Q: What does HSE give for orthorhombic MoAlO4 (Cmmm, orthorhombic) (on the lattice of MoInO4)?
A: The calculated band gap is 1.98 eV.

Q: What does MACE-MPA-0+D3(BJ) (machine-learned potential) give for Pb3SnO6 (R-3)?
A: The lowest optical phonon at the zone centre (negative if imaginary) is 47.34 cm⁻¹.

Q: What does GGA-PBEsol give for trigonal CsAgSnCl6 (P312, trigonal) (+4.5% shear strain between [11-20] and [1-100])?
A: The energy relative to the unstrained cell is 0.897 meV/atom and the shear stress is 0.191 GPa.

Task: estimate the HSE result for rhombohedral Cd4HgS4Se (R3m, rhombohedral).
Answer: calculated smallest direct gap 1.058 eV

Task: estimate the HSE result for SiGe7 (I-42m).
Answer: calculated band gap 0.83 eV

Q: What does HISS give for tetragonal Rb2AsOF5 (I4mm, tetragonal) (+0.5% biaxial strain in the (110) plane)?
A: The calculated band gap is 6.52 eV.

Task: estimate the r²SCAN result for Mg2RhAlIn2 (C2/m).
Answer: energy of formation -0.26 eV/atom

Q: What does GGA-PBEsol give for rhombohedral V2CGe (R-3m, rhombohedral)?
A: The energy of formation is -0.50 eV/atom.

Q: What does r²SCAN give for monoclinic Cu2B2S3Se (C2, monoclinic)?
A: The mean electron mass is 0.44 m_e.

Q: What does HSE06+D3(BJ) give for triclinic I8BrCl3 (P1, triclinic)?
A: The volume is 36.9 Å³/atom.

Task: estimate the r²SCAN result for SnGe3C2 (P3m1) (+1.6% biaxial strain in the (0001) plane, other dimensions held).
Answer: calculated band gap 0.00 eV

Task: estimate the GGA-PBEsol result for rhombohedral MgB2GeO6 (R-3, rhombohedral).
Answer: volume 8.7 Å³/atom

Task: estimate the GGA-PBEsol result for orthorhombic HfSeH2 (Pmn21, orthorhombic).
Answer: energy of formation -0.83 eV/atom

Task: estimate the HSE result for tetragonal OsGaIn (I4mm, tetragonal).
Answer: calculated band gap 0.00 eV

Task: estimate the LDA result for trigonal HfSSe (P3m1, trigonal) (on the lattice of MoSSe).
Answer: density of states within about 0.4 eV of the Fermi level 0.457 states/eV per atom

Task: estimate the HSE result for Rh2Al2Sn (P-3m1).
Answer: volume 16.6 Å³/atom

Q: What does PET-OMat-S (machine-learned potential) give for cubic Fe4Si3Ge (Im-3m, cubic)?
A: The volume is 10.8 Å³/atom.

Q: What does LDA give for tetragonal Y2CuZnAs2O2 (P-4m2, tetragonal) (+2.4% biaxial strain in the (110) plane, other dimensions held)?
A: The density of states within about 0.2 eV of the Fermi level is 0.187 states/eV per atom, the energy relative to the unstrained cell is 11.38 meV/atom and the mean in-plane stress, positive in tension is 4.509 GPa.

Task: estimate the HISS result for orthorhombic TaNbSb2O10 (Amm2, orthorhombic) (remark: without LO-TO splitting).
Answer: top optical phonon 1038 cm-1

Q: What does r²SCAN give for trigonal InAlWO6 (P-31c, trigonal) (+3% biaxial strain in the (0001) plane, other dimensions held) (remark: without LO-TO splitting)?
A: The top optical phonon is 783 cm-1.

Q: What does PET-OMat-S+D3(BJ) (machine-learned potential) give for monoclinic In3GaTe2SeS (Cm, monoclinic)?
A: The energy of formation is -0.39 eV/atom.

Q: What does r2SCAN+D3(BJ) give for 1T-niobium ditelluride (+2.25% uniaxial strain along [11-20])?
A: The lattice constant a is 3.696 Å, the lattice constant c is 6.807 Å, the density is 7.084 g/cm³, the mean distance to the nearest neighbour is 2.794 Å, the shortest distance from Nb to its first shell of neighbours is 2.794 Å and the longest distance from Nb to its first shell of neighbours is 2.807 Å.
In experiments on NbTe2 (P-3m1), a = 3.66 Å (nanostructure). In experiments on unstrained NbTe2 (hexagonal), the density is 7.6 g/cm³ (298 K).

Task: estimate the PET-OMAD-S (machine-learned potential) result for orthorhombic K2Li2TeSe (Pmc21, orthorhombic).
Answer: bulk modulus 22 GPa

Q: What does GGA-PBEsol give for tetragonal NbMoPd (P4/nmm, tetragonal) (+2% biaxial strain in the (001) plane, other dimensions held)?
A: The density of states within about 0.2 eV of the Fermi level is 0.712 states/eV per atom, the energy relative to the unstrained cell is 19.66 meV/atom and the mean in-plane stress, positive in tension is 9.501 GPa.